Simulation summary

When BaSe3 (P-421m) (at 1 GPa) is calculated with PBEsol, the cell volume per atom is 26.2 A^3/atom. Measurements on BaSe3 (P-421m) at ambient pressure find a volume of 28.15 Å³/atom (diffraction).

When RuPtO4 (Cmmm) is calculated with r2SCAN-L, the cell volume per atom is 10.9 A^3/atom.

We ran PBEsol on ordered Al0.75Ga0.25N (Pm-3m) and found that its cell volume per atom is 8.6 A^3/atom.

When LaCu5 (F-43m) is calculated with r2SCAN, the cell volume per atom is 15.2 A^3/atom.

When Mg3Sc4Rh (P4/mmm) is calculated with PBEsol, the cell volume per atom is 21.1 A^3/atom.

We ran HSE06 on TiMnRhSi (F-43m) and found that its cell volume per atom is 12.5 A^3/atom.

We ran PET-MAD-S 1.6 (machine-learned potential) on cubic perovskite CsMgCl3 (P = 2 GPa) and found that its cell volume per atom is 24.8 A^3/atom.

We ran PBEsol on Cu3Au-type MnPt3 (+0.8% (110) biaxial strain) and found that its cell volume per atom is 14.7 A^3/atom. In the lab, unstrained MnPt3 (Pm-3m) shows a volume of 14.83 Å³/atom (diffraction).

We ran PBEsol on ordered GaAs0.8P0.2 (Imm2) and found that its cell volume per atom is 22.1 A^3/atom.

We ran PBEsol on Ca2Rh (Fm-3m) and found that its cell volume per atom is 26.4 A^3/atom.

When ordered ZnS0.75Te0.25 (Cm) is calculated with N12, the cell volume per atom is 21.3 A^3/atom.

We ran LDA on COS (R3m) and found that its cell volume per atom is 17.9 A^3/atom.

We ran PBEsol on YNbAl4 (F-43m) and found that its cell volume per atom is 17.6 A^3/atom.

When Mg2Zn5S7 (R3m) is calculated with r2SCAN, the cell volume per atom is 20.4 A^3/atom.

When V5Ir (Cmmm) is calculated with r2SCAN, the cell volume per atom is 13.2 A^3/atom.

When Ru3As2 (P-3m1) is calculated with optB88-vdW, the cell volume per atom is 15.9 A^3/atom.

We ran PBEsol on MoRh6Al (P4/mmm) and found that its cell volume per atom is 13.6 A^3/atom.

When Ge3Si2C (I-4m2) (-0.5% (001) biaxial strain) is calculated with GFN1-xTB (tight binding), the cell volume per atom is 19.6 A^3/atom.

When SrInGaSnO6 (R3) is calculated with PBEsol, the cell volume per atom is 12.6 A^3/atom.

We ran CAM-B3LYP on LuScB2O6 (R-3) (uniaxial [0001] strain of -1%) and found that its cell volume per atom is 10.6 A^3/atom.

When ordered GaP0.75As0.25 (P3m1) is calculated with r2SCAN, the cell volume per atom is 20.9 A^3/atom.

When MgZn3Se3Te (R3m) is calculated with PET-MAD-S 1.6 (machine-learned potential), the cell volume per atom is 25.1 A^3/atom.

When TaVCN (P-3m1) is calculated with WC, the cell volume per atom is 10.0 A^3/atom.

When AgSe2O5 (C2/c) is calculated with r2SCAN+D3(BJ), the cell volume per atom is 15.1 A^3/atom.

When HfNbPtS6 (P3m1) is calculated with BEEF-vdW, the cell volume per atom is 22.3 A^3/atom.

We ran PET-OMat-S (machine-learned potential) on TiAl3-type Pd3In (I4/mmm) (+2.25% uniaxial strain along [110]) and found that its cell volume per atom is 16.5 A^3/atom.

When Ta2NiIrPt2Zn2 (C222) (-0.8% (001) biaxial strain) is calculated with PBEsol, the cell volume per atom is 14.3 A^3/atom.

We ran MACE-MPA-0 (machine-learned potential) on Na3AsS4 (I-43m) and found that its cell volume per atom is 22.5 A^3/atom.

When ordered Ba0.25Sr0.75O (Cmmm) is calculated with MACE-MPA-0 (machine-learned potential), the cell volume per atom is 18.6 A^3/atom.

When Ti2Cd (I4/mmm) is calculated with SCAN, the cell volume per atom is 17.9 A^3/atom. When Ti2Cd (I4/mmm) is measured, the volume is 18.36 Å³/atom (diffraction).

We ran r2SCAN on Sc3CoAl4 (Im-3m) and found that its cell volume per atom is 17.8 A^3/atom.

When NaCO3 (R-3c) is calculated with TM, the cell volume per atom is 12.2 A^3/atom.